{"formula": "Sr2ErPt4Ga3", "sg": "P-4m2, no. 115", "xc": "SevenNet-l3i5 (machine-learned potential)", "stiffness matrix element C44 [GPa]": 19.24, "νH": 0.408, "polycrystalline longitudinal sound velocity [km/s]": 3.348, "speed of sound (shear waves, polycrystal) [km/s]": 1.318, "Debye characteristic temperature from elastic data [K]": 159.6}
{"formula": "TaNb2Co8Al", "sg": "R3m, no. 160", "case": "+0.5% uniaxial strain parallel to [0001]", "xc": "DFT-PBEsol", "average strain perpendicular to the loading direction [%]": -0.135}
{"formula": "BaCaBiBr", "sg": "R-3m, no. 166", "case": "at the lattice parameters of BaCaSbBr", "xc": "DFT (r2SCAN)", "mean nearest-neighbor separation [Å]": 3.212, "mean distance d_avg of the 4 nearest atoms from the Bi site [Å]": 3.199}
{"formula": "SrPdNiAl5", "sg": "Imm2, no. 44", "xc": "r²SCAN+rVV10", "formation energy from the elements [eV/atom]": -0.6}
{"formula": "Sr3Ge2O7", "sg": "I4/mmm", "xc": "LAK", "remark": "doubtful: it includes the strain energy of another functional's geometry", "formation energy from the elements [eV/atom]": -2.6}
{"formula": "hexagonal Laves phase Mn2Co3Ge", "case": "biaxial ε∥ = -0.5%, (11-20) plane", "xc": "hybrid DFT (HSE06)", "DOS within ~0.4 eV of EF [states/eV per atom]": 0.311, "spin polarization around the Fermi energy [%]": -14.48, "highest spin moment of any atom [Bohr magnetons]": 4.176, "strain energy per atom [meV/atom]": 0.491, "average in-plane stress (tensile positive) [GPa]": -1.333}
{"formula": "Cr3Si-type V3Pt", "case": "biaxial ε∥ = +1%, (001) plane", "experiment": "unstrained V3Pt (Pm-3n): volume = 13.89 Å³/atom (diffraction)", "xc": "DFT (r2SCAN)", "volume [Å³/atom]": 14}
{"formula": "RbPbP", "sg": "P63mc, no. 186", "xc": "DFT-PBEsol", "directionally averaged hole effective mass (harmonic mean) [m_e]": 0.457, "Hill-averaged shear modulus GH [GPa]": 14.54, "E_Hill [GPa]": 36.42, "stiffness matrix element C11 [GPa]": 49.28, "stiffness matrix element C12 [GPa]": 16.77}
{"formula": "Li2TiBr6", "sg": "P-31m, no. 162", "xc": "r²SCAN-L", "remark": "doubtful: it includes the strain energy of another functional's geometry", "formation energy from the elements [eV/atom]": -1.6}
{"formula": "ZrCoGa2", "sg": "Cmcm", "xc": "DFT-PBEsol", "lowest q = 0 optical phonon frequency ν_opt (minus sign if imaginary) [cm^-1]": 111.2}
{"formula": "Pb7STe6", "sg": "C2/m", "xc": "DFT (r2SCAN)", "volume [Å³/atom]": 34}
{"formula": "MnFe", "sg": "Cmmm, no. 65", "case": "biaxial ε∥ = -2.4%, (010) plane", "xc": "DFT-PBEsol", "remark": "doubtful", "volume [Å³/atom]": 10}
{"formula": "Ti6O", "sg": "P-31m", "case": "+1% uniaxial strain along [0001]", "xc": "hybrid DFT (HSE06)", "DOS within ~0.2 eV of EF [states/eV per atom]": 0.468}
{"formula": "Zr2SnSiO8", "sg": "Imm2", "case": "on the lattice of Ge2SnSiO8", "xc": "DFT (r2SCAN)", "conduction-band effective mass [m_e]": 1.55}
{"formula": "BeZnSeTe", "sg": "R3m, no. 160", "xc": "WC", "volume [Å³/atom]": 22}
{"formula": "Sc2Cu2Al", "sg": "P4/mbm", "xc": "PET-MAD-S 1.6 (machine-learned potential)", "stiffness matrix element C44 [GPa]": 41.89, "νH": 0.329, "polycrystalline longitudinal sound velocity [km/s]": 5.029, "speed of sound (shear waves, polycrystal) [km/s]": 2.540, "Debye characteristic temperature from elastic data [K]": 329.4}
{"formula": "In6Se5", "sg": "C2/m, no. 12", "xc": "DFT-PBEsol", "lowest q = 0 optical phonon frequency ν_opt (minus sign if imaginary) [cm^-1]": -27.51}
{"formula": "BeHgGe2As4", "sg": "Ama2, no. 40", "xc": "SOGGA11", "remark": "doubtful: it includes the strain energy of another functional's geometry", "formation energy from the elements [eV/atom]": 0.0}
{"formula": "NpAl2", "sg": "Fd-3m", "xc": "DFT-PBEsol", "formation energy from the elements [eV/atom]": 0.0}
{"formula": "Cu9Zn2Ge", "sg": "P4/mmm, no. 123", "xc": "DFT (r2SCAN)", "bulk modulus B [GPa]": 148}
{"formula": "Fe2AuNi4", "sg": "Imm2, no. 44", "xc": "DFT (r2SCAN)", "net magnetization [μB per atom]": 1.2}
{"formula": "Zr3Se2Te4", "sg": "P-3m1", "case": "-2.25% biaxial strain in the (0001) plane", "xc": "r²SCAN+D3(BJ)", "calculated band gap [eV]": 0.0}
{"formula": "HgAl2Po4", "sg": "I-4, no. 82", "case": "+3% (001) biaxial strain, out-of-plane dimension fixed", "xc": "HSE12s", "calculated minimum direct band gap [eV]": 0.804}
{"formula": "PdCu2Li2", "sg": "R-3m, no. 166", "xc": "DFT-PBEsol", "volume [Å³/atom]": 12}